DFT results

Experiment gives unstrained CsCl (Pm-3m) a volume of 34.84 Å³/atom (diffraction). According to DFT-PBEsol, B2 cesium chloride (+0.75% equibiaxial strain in (111)) has a cell volume per atom of 34 Å³ per atom.
Experimentally, Cd (P63/mmc) has a volume of 21.59 Å³/atom (diffraction). According to r²SCAN+D3(BJ), hcp Cd [P63/mmc] has a cell volume per atom of 21 Å³ per atom.
According to PET-MAD-S 1.6 (machine-learned potential), CdHgS₂ [R3m, No. 160] (+1% [11-20] uniaxial strain) has a cell volume per atom of 26 Å³ per atom.
Experiment gives NbN (Fm-3m) a volume of 10.52 Å³/atom (diffraction). At the DFT-PBE level, niobium nitride [P6₃mc, No. 186] shows a cell volume per atom of 13 Å³ per atom.
According to LAK, Na₂SnWO₆ [R-3, No. 148] has a cell volume per atom of 12 Å³ per atom.
According to SevenNet-l3i5 (machine-learned potential), Cd₅S₂Se₂Te [Imm2, No. 44] has a cell volume per atom of 29 Å³ per atom.
In the lab, Pd (Fm-3m) shows a volume of 14.71 Å³/atom (diffraction). At the GFN1-xTB (tight binding) level, hcp palladium [P6₃/mmc, No. 194] shows a cell volume per atom of 16 Å³ per atom.
At the DFT-PBEsol level, PbAl2ZrO6 [I-42m] (at 10 GPa) shows a cell volume per atom of 10 Å³ per atom.
According to MACE-MPA-0 (machine-learned potential), SrPbZrTiO6 [P4mm] has a cell volume per atom of 14 Å³ per atom.
Experiment gives PbTiO3 (P4mm) at ambient pressure a volume of 12.62 Å³/atom (298 K, diffraction). According to PET-MAD-S 1.6 (machine-learned potential), tetragonal lead titanate (8 GPa) has a cell volume per atom of 12 Å³ per atom.
According to DFT-r2SCAN, Sn4Ge2Se3Te3 [P2/m] (at 2 GPa) has a cell volume per atom of 27 Å³ per atom.
At the SevenNet-l3i5 (machine-learned potential) level, TiMoCoAl₅ [P4/mmm, No. 123] shows a cell volume per atom of 15 Å³ per atom.
According to GFN1-xTB (tight binding), AlGa₃O₆ [Cm, No. 8] (+2% equibiaxial strain in (010)) has a cell volume per atom of 11 Å³ per atom.
At the DFT-PBE level, TiVGe₂Si₂ [F222, No. 22] (-0.8% [100] uniaxial strain) shows a cell volume per atom of 14 Å³ per atom.
At the PET-OMAD-S (machine-learned potential) level, W₂SO₉ [Cmmm, No. 65] shows a cell volume per atom of 13 Å³ per atom.
In the lab, LaPd5 (P6/mmm) shows a volume of 17.97 Å³/atom (diffraction). At the SCAN level, LaPd5 [P6/mmm] shows a cell volume per atom of 18 Å³ per atom.